PBEsol run on zircon-type hafnium(IV) silicate finished: cell volume per atom = 10.7 Å3/atom; vs expt.: volume = 10.73 Å³/atom (diffraction)